Task: estimate the HSE06 result for a (130)-oriented surface of SnSrGeO5 [C2/c] (2 O termination above O, from the bulk band edges).
Answer: EA 3.90 eV

Task: estimate the HSE06 result for the (20-1) surface of Zn3Mn3O8 [C2/m] (ending in Zn over O, from the bulk band edges).
Answer: EA 5.04 eV

Task: estimate the HSE06 result for a (10-12)-oriented surface of Cd2SrAs2 [P-3m1] (As termination above Cd, from the bulk band edges).
Answer: EA 3.57 eV

Q: What does HSE06 give for the (001) surface of Ba2CaSnS4 [P2/m] (ending in half a plane of BaSn over S, from the bulk band edges)?
A: The EA is 0.95 eV.

Q: What does HSE06 give for a (100)-oriented surface of Ti2SrO5 [Cmcm] (Ti2SrO5 termination above Ti2SrO5, from the bulk band edges)?
A: The EA is 2.49 eV.

Q: What does HSE06 give for a (110)-oriented surface of copper fluoroborate [C2/m] (F termination above F and B, from the bulk band edges)?
A: The EA is 6.15 eV.

Task: estimate the HSE06 result for a (01-13)-oriented surface of magnesium bromide [P-3m1] (Br termination above Mg, from the bulk band edges).
Answer: EA 2.17 eV

Task: estimate the HSE06 result for a (001)-oriented surface of V4SrCs2O12 [P4/mmm] (a half layer of Cs2Sr termination above 4 O, from the bulk band edges).
Answer: EA 2.55 eV

Task: estimate the r²SCAN result for a (10-14)-oriented surface of ZnMgSeS [R3m] (Zn termination above SeS, from the bulk band edges).
Answer: EA 3.51 eV

Q: What does r2SCAN+U give for a (10-10)-oriented surface of NiMgBaF6 [P-31c] (Ni (out of MgNi) termination above a half layer of F, a half layer of F, Mg (out of MgNi) and Ba2F4, from the bulk band edges)?
A: The EA is 1.68 eV.

Task: estimate the HSE06 result for a (10-12)-oriented surface of BiGeTe3 [P-31m] (Te termination above BiGe, Te, Te and Te, from the bulk band edges).
Answer: EA 4.28 eV

Q: What does HSE06 give for a (001)-oriented surface of Ag2B2SeS3 [C2] (Ag termination above Se, from the bulk band edges)?
A: The EA is 2.60 eV.

Q: What does r²SCAN give for a (10-1)-oriented surface of Sc2Ba2O5 [C2/c] (ScO termination above O, from the bulk band edges)?
A: The EA is 1.63 eV.

Q: What does r2SCAN+rVV10 give for a (103)-oriented surface of germanium monosulfide [P4/nmm] (S termination above Ge and S, from the bulk band edges)?
A: The EA is 3.72 eV.
Experiment gives GeS (Pnma) an electron affinity of 4.11 eV (photoemission ionisation energy minus band gap).

Q: What does HSE06 give for the (110) surface of SrO2 [I4/mmm] (ending in SrO2 over SrO2, from the bulk band edges)?
A: The EA is -0.19 eV.

Task: estimate the HSE06 result for a (10-14)-oriented surface of SrHfB2O6 [R-3] (O termination above O and SrHfB2O2, from the bulk band edges).
Answer: EA 0.75 eV

Task: estimate the r²SCAN result for the (001) surface of Sr3Ta2O8 [C2/c] (ending in half a plane of Sr over O, from the bulk band edges).
Answer: EA 0.94 eV

Task: estimate the HSE06 result for a (110)-oriented surface of protactinium pentachloride [C2/c] (Cl termination above Cl and Cl, from the bulk band edges).
Answer: EA 5.03 eV

Task: estimate the HSE06 result for the (100) surface of La2Zn2SbAsO2 [P4mm] (ending in LaZnAsO over LaZnSbO, from the bulk band edges).
Answer: EA 2.49 eV

Task: estimate the r²SCAN result for a (001)-oriented surface of Ga2Sr2S5 [Pbca] (Sr termination above S, from the bulk band edges).
Answer: EA 1.55 eV

Task: estimate the r²SCAN result for a (-212)-oriented surface of Ge7Si25 [P1] (Ge5Si11 termination above Ge2Si14, from the bulk band edges).
Answer: EA 4.38 eV

Task: estimate the HSE06 result for a (010)-oriented surface of AgAsS [Pnma] (a half layer of AgAsS termination above AgAsS, from the bulk band edges).
Answer: EA 4.25 eV

Q: What does r²SCAN give for a (011)-oriented surface of open-framework silicon (Si24) [Cmcm] (Si termination above Si and Si, from the bulk band edges)?
A: The EA is 4.11 eV.
Measurements on Si (cubic, Fd-3m) find an electron affinity of 4.05 eV.

Task: estimate the HSE06 result for a (10-11)-oriented surface of Bi3Ba5 [P6_3/mcm] (Bi termination above a half layer of Ba and Ba, from the bulk band edges).
Answer: EA 2.97 eV